Task: estimate the r²SCAN+rVV10 result for VP2O7 (Fdd2, orthorhombic).
Answer: average volume per atom 12.5 Å³ per atom
In the lab, VP2O7 (P21) shows a volume of 12.38 Å³/atom (diffraction).

Task: estimate the r2SCAN result for SrSi2 (P-3m1, trigonal).
Answer: average volume per atom 23.5 Å³ per atom
In the lab, SrSi2 (P4132) shows a volume of 23.26 Å³/atom (diffraction).